Calculated properties

Ga<sub>4</sub>Sc<sub>5</sub> in C2/m was studied in GAM, where its formation energy from the elements equals -0.51 eV atom⁻¹. Ag<sub>4</sub>CSe<sub>6</sub>Si in Pm was studied in r²SCAN, where its average first-shell bond length around the Se site equals 2.125 Å. Within ωB97X, O<sub>8</sub>Sr<sub>2</sub>Ti<sub>3</sub> in C2/m is found to have an onset of the high-absorption region (α ≥ 10/μm) of 9.751 eV, a spectral reflectance at 589 nm of 7.474 %, a refractive index at 589 nm of 1.752, an Im(ñ) at 589 nm of 0.000, a refractive index at 193 nm of 1.891 and an Im(ñ) at 193 nm of 0.000. Sn3Br2I4 in P-3m1 (at 4 GPa) was studied in r²SCAN+rVV10, where its calculated energy band gap equals 1.49 eV. Within rVV10, Cl<sub>4</sub>H<sub>2</sub>Si<sub>2</sub> in P2<sub>1</sub>/c (at 2 GPa) is found to have a calculated direct gap E<sub>g</sub>,dir of 4.306 eV. As measured, LaPd3 (Pm-3m) has a volume of 18.89 Å³/atom (diffraction). L12 LaPd<sub>3</sub> in Pm-3m was studied in r²SCAN, where its atomic volume equals 18.5 Å^3/atom. Within AK13, InGa5Al2P2As6 in Fmm2 (-4.5% biaxial strain in the (001) plane) is found to have a calculated energy band gap of 1.67 eV. Within PET-OMat-S (machine-learned potential), Bi<sub>2</sub>NiO<sub>8</sub>Pt in P2/m is found to have a lowest q = 0 optical phonon frequency ν<sub>opt</sub> (minus sign if imaginary) of 49.02 1/cm. Experimentally, AgBiSe2 (P-3m1) has a formation enthalpy of -94.1 kJ/mol (298 K, EMF). silver bismuth diselenide in R3m was studied in HSE06, where its formation energy from the elements equals -0.22 eV atom⁻¹. As<sub>3</sub>Ga<sub>4</sub>InP<sub>2</sub> in Imm2 ((001) plane strained biaxially by -4.5%) was studied in MN12-SX, where its calculated direct gap E<sub>g</sub>,dir equals 1.364 eV. Within r²SCAN, BaPdF5 in Immm (+1% biaxial strain in the (001) plane) is found to have a DOS near E<sub>F</sub> (about ±0.2 eV) of 0.090 states/eV per atom, a strain-induced change in total energy of 1.273 meV atom⁻¹ and an average of the two in-plane principal stresses (tension taken as positive) of 1.577 GPa. Within r²SCAN, BaGeO<sub>6</sub>Te in P-6c2 is found to have a reciprocal of the direction-averaged inverse hole effective mass of 1.705 m₀. Within r²SCAN, C<sub>4</sub>CrTi<sub>3</sub> in Cmmm is found to have a D<sub>calc</sub> of 5.154 g/cc, an average distance from each atom to its closest neighbor of 2.124 Å, a cell parameter a of 6.034 Å, a cell parameter along the b axis of 8.525 Å, a cell length c of 3.052 Å and a Cr-site bond length averaged over the 6 nearest neighbours of 2.116 Å. Ba<sub>6</sub>O<sub>15</sub>Pt<sub>5</sub> in R32 was studied in SevenNet-0 (machine-learned potential), where its lowest q = 0 optical phonon frequency ν<sub>opt</sub> (minus sign if imaginary) equals 27.22 1/cm. MnGe2 in I4/mcm was studied in HISS, where its DOS near E<sub>F</sub> (about ±0.2 eV) equals 0.318 states/eV per atom, its DOS spin polarization near E<sub>F</sub> equals -7.55 % and its largest local spin magnetic moment μ<sub>spin</sub> equals 3.175 μB. LuB12 in Fm-3m was studied in r²SCAN+D3(BJ), where its DOS near E<sub>F</sub> (about ±0.4 eV) equals 0.070 states/eV per atom.